Calculated properties

Formula & Space group & System & Functional & Remark & Top optical phonon [cm⁻¹] & measured \\
\hline
Na2HgSiO4 & C2221 & - & MACE-MPA-0 (machine-learned potential) & without LO-TO splitting & 826 & - \\
GaAl$_{6}$PAs$_{6}$ & Cm & - & PET-MAD-S 1.6 (machine-learned potential) & without LO-TO splitting & 421 & - \\
PbSnSTe & C2/m & - & DFT-LDA & without LO-TO splitting & 175 & - \\
Cs2CuInBr6 & P4/mmm & - & SevenNet-l3i5 (machine-learned potential) & without LO-TO splitting & 165 & - \\
cuprite (copper(I) oxide) & - & -1.5% [111] uniaxial strain & rigid-ion Morse (force field) & without LO-TO splitting & 713 & unstrained Cu2O (cuprite, Pn-3m): highest zone-centre phonon 605 cm⁻¹ (single crystal, infrared reflectance with Kramers-Kronig transformation) \\
ordered Sn$_{0.5}$Si$_{0.5}$C & P6$_{3}$mc & -1.5% [0001] uniaxial strain & DFT (PBE) & without LO-TO splitting & 877 & - \\
cubic zirconium dioxide & - & - & PET-OMAD-S (machine-learned potential) & without LO-TO splitting & 561 & ZrO2 (monoclinic, P21/c): highest zone-centre phonon 757 cm⁻¹ (highest Raman-active mode, Raman spectroscopy) \\
ordered Ge$_{0.1}$Si$_{0.9}$ & I$\bar{4}$ & - & GFN1-xTB (tight binding) & without LO-TO splitting & 441 & - \\
Sr2SnRuO6 & C2/m & - & MACE-MPA-0 (machine-learned potential) & without LO-TO splitting & 668 & - \\
W$_{4}$BTe & I$\bar{4}$m2 & - & PET-MAD-S 1.6 (machine-learned potential) & without LO-TO splitting & 261 & - \\
ordered InSe$_{0.5}$S$_{0.5}$ & - & nanosheet & PET-OMAD-S (machine-learned potential) & without LO-TO splitting & 272 & - \\
WSiC$_{2}$ & P6$_{3}$mc & - & DFT (PBE) & without LO-TO splitting & 760 & - \\
willemite-II Si3N4 & I-43d & at 12 GPa & WC & without LO-TO splitting & 972 & Si3N4 (beta, P63/m) at ambient pressure: highest zone-centre phonon 1045 cm⁻¹ (ceramic, 300 K, micro-Raman) \\
InScSTe$_{2}$ & - & nanosheet, ε$_{biax}$ = -2% in plane & DFT (PBEsol) & without LO-TO splitting & 295 & - \\
cubic aluminum phosphide & - & +3% [001] uniaxial strain & DFT (PBE) & without LO-TO splitting & 423 & unstrained AlP (zincblende, F-43m): zone-centre TO phonon 54.5 meV, or 440 cm⁻¹ \\
ZrMoS$_{4}$ & P$\bar{6}$m2 & - & PBE+D3(BJ) & without LO-TO splitting & 426 & - \\